- Al2Se3S2 in Cm, No. 8, uniaxially strained by +2% along [010]: PBEsol direction-averaged hole mass m_h (harmonic mean) 1.167 m0, strain energy 2.604 meV/atom, σ_uniaxial (tensile > 0) 2.030 GPa
- CO2 in P42/mnm, No. 136: RPA@r2SCAN ΔE_f -1.38 eV/atom
- alpha-WP2, under +3.38% shear between [010] and [100]: LAK density of states N(E) averaged over approximately E_F ± 0.2 eV 0.262 states/eV per atom
- LaSc3Co4Ge2Si2 in I4mm, No. 107, -3% (001) biaxial strain, out-of-plane dimension fixed: LDA density of states N(E) averaged over approximately E_F ± 0.4 eV 0.706 states/eV per atom
- Ru4O5 in Cmcm, No. 63: PBEsol (remark: without LO-TO splitting) maximum zone-center phonon frequency (no LO-TO splitting) 609 cm^-1
- NaCl-type CeN, biaxially strained by +0.5% in the (111) plane: PBEsol volume per atom 15.6 Å^3/atom [experimental value: unstrained CeN (Fm-3m): volume = 15.73 Å³/atom (diffraction)]
- Sn3O4 in P21/c, No. 14, uniaxially strained by -0.75% along [001]: B3LYP calculated band gap E_g 3.08 eV [experimental value: Sn3O4 (P21/c): band gap = 2.61 eV (nanostructure, diffuse reflectance)]
- ordered AlP0.625As0.375 in Amm2, No. 38, in the Al8P5Sb3 lattice: mBJ (remark: doubtful) average electron effective mass 0.38 m0
- Ta3V4 in I4/mmm, No. 139: MACE-MPA-0 (machine-learned potential) (remark: without LO-TO splitting) maximum zone-center phonon frequency (no LO-TO splitting) 214 cm^-1
- ordered MnAl0.5Ga0.5 in P4/mmm, No. 123: SevenNet-0 (machine-learned potential) G_H 44.26 GPa, E_VRH 116.8 GPa, second-order elastic constant C11 143.8 GPa, second-order elastic constant C12 92.06 GPa, second-order elastic constant C13 89.48 GPa, second-order elastic constant C33 140.1 GPa
- Fe3Co in P2/m, No. 10: RPA@PBEsol (remark: doubtful: it includes the strain energy of another functional's geometry) ΔE_f -0.07 eV/atom
- TiCo2CuAlGa in Pmm2, Pmm2 order with 50% unlike pairs: r2SCAN density of states N(E) averaged over approximately E_F ± 0.4 eV 0.553 states/eV per atom
- alpha-tetrathiafulvalene (C6H4S4), 1.5 GPa: r2SCAN+D3(BJ) maximum distance from C to its first-shell neighbors 1.349 angstrom, volume change -8.431 %
- SrRuTeO6 in P312, No. 149: PBEsol G_H 44.59 GPa, E_VRH 116.5 GPa, second-order elastic constant C11 217.8 GPa, second-order elastic constant C12 113.8 GPa, second-order elastic constant C13 56.67 GPa, second-order elastic constant C33 105.7 GPa
- CaLaGa4 in F-43m, No. 216: mBEEF calculated band gap E_g 0.00 eV
- Fe5CoNi2 in I4/mmm, -1% biaxial strain in the (001) plane: r2SCAN density of states N(E) averaged over approximately E_F ± 0.2 eV 0.525 states/eV per atom, spin polarisation near the Fermi level -51.19 %, largest local magnetic moment (spin contribution) 2.817 Bohr magnetons